Computed values

When unstrained Ta2O5 (Amm2) is measured, the band gap is 4.0 eV (powder, diffuse reflectance). When Ta2O5 [Pmmn] (+1.2% biaxial strain in the (001) plane) is calculated with DFT-PBEsol, the calculated min. direct gap is 2.691 eV.
When rocksalt LaSe is calculated with SevenNet-l3i5 (machine-learned potential) (remark: without LO-TO splitting), the maximum zone-center phonon frequency (no LO-TO splitting) is 170 cm-1.
We ran PW91 on Hf2ZrTiN4 [Cmmm] (remark: doubtful: it includes the strain energy of another functional's geometry) and found that its heat of formation is -1.8 eV/atom.
When high quartz (SiO2) (+0.5% strain applied along the [11-20] axis) is calculated with DFT-PBEsol, the E(ε) − E(0) is 0.126 meV/atom and the uniaxial tensile stress (negative in compression) is 0.631 GPa.
We ran DFT-PBEsol on Ni2Co3Si10 [Immm, orthorhombic] (-1% isotropic strain within the (001) plane) and found that its density of states within about 0.4 eV of the Fermi energy is 0.206 states/eV per atom, its E(ε) − E(0) is 2.960 meV/atom and its average in-plane stress (σ_xx + σ_yy)/2 (tensile > 0) is -3.693 GPa.
We ran rVV10 on Zn5Ge3O8 [Cm] and found that its density of states within about 0.4 eV of the Fermi energy is 0.062 states/eV per atom.
When a two-dimensional crystal of NbO2 is calculated with DFT-PBE, the work function Φ is 7.0 eV.
When ReW3V4Zr4 [C2/m, monoclinic] (+2% strain applied along the [100] axis) is calculated with DFT-PBE, the cell parameter a is 9.367 angstrom, the unit-cell parameter b is 5.268 angstrom, the lattice constant c is 9.093 angstrom, the calculated density is 10.29 g/cm^3, the average nearest-neighbor distance ⟨d_NN⟩ is 2.772 angstrom and the shortest Re nearest-neighbour distance is 2.612 angstrom.
We ran DFT (LDA) on Fe2CuSe4 [Fd-3m, cubic] and found that its net spin moment is 0.2 μ_B/atom.
When Mg5CdS6 [Cmm2, orthorhombic] is calculated with HSE06@PBE, the calculated min. direct gap is 1.493 eV.
When Zn4TeO7 [F-43m] is calculated with revPBE+D3(BJ) (remark: doubtful), the density of states within about 0.4 eV of the Fermi energy is 0.051 states/eV per atom.
We ran DFT (LDA) on GeBiSbS4 [R3m, rhombohedral] (remark: doubtful: the gap is so narrow that the bands may be inverted) and found that its electron effective mass is 0.18 mₑ.
We ran DFT-PBEsol on NbScBa2O6 [P4/mmm, tetragonal] and found that its average volume per atom is 14 Å³ per atom.
When Fe3PtB4 [Pm] is calculated with BLYP, the net spin moment is 0.3 μ_B/atom.
When W4Se5Te3 [Pm, monoclinic] is calculated with DFT-PBEsol, the hole conductivity effective mass (directional harmonic mean) is 1.070 mₑ.
We ran DFT-PBEsol on AlGaIn2N4 [Pm, monoclinic] and found that its heat of formation is -0.5 eV/atom.
We ran HSE06@PBE on Ca2Rb2AsSb [P4mm, tetragonal] (+1.5% isotropic strain within the (001) plane) and found that its calculated energy gap is 2.1 eV.
We ran DFT-PBEsol on zinc-blende NbN [F-43m] and found that its density of states within about 0.2 eV of the Fermi energy is 0.702 states/eV per atom, its ⟨v_F⟩ is 3.728 10⁵ m/s and its energy relative to the P63/mmc (form 1) phase is 311.2 meV/atom.
When unstrained InPO4 (Cmcm) is measured, the volume is 11.75 Å³/atom (diffraction). When InPO4 [Pnma, orthorhombic] (+1.2% strain applied along the [010] axis) is calculated with DFT-PBEsol, the average volume per atom is 13 Å³ per atom.
When Ni2GeSi [Pmn21] (+2% biaxial strain in the (010) plane) is calculated with PET-OMat-S (machine-learned potential), the average volume per atom is 13 Å³ per atom.
We ran PET-OMAD-S+D3(BJ) (machine-learned potential) on ZnGeN2 [R-3m, rhombohedral] and found that its heat of formation is -0.1 eV/atom.
We ran DFT (LDA) on a two-dimensional crystal of GeBiSbTe4 and found that its CBM depth below vacuum is 4.5 eV.
We ran DFT-r2SCAN on Fe2CdB2O7 [R-3c, rhombohedral] and found that its calculated band gap on the k-point mesh, which may exceed the true gap (0 if below 0.1 eV) is 2.32 eV.
We ran DFT (LDA) on hexagonal perovskite MgCsCl3 (ε_biax = -4.5% in the (0001) plane, all other strains zero) and found that its lowest q = 0 optical phonon frequency ν_opt (minus sign if imaginary) is 53.77 cm-1.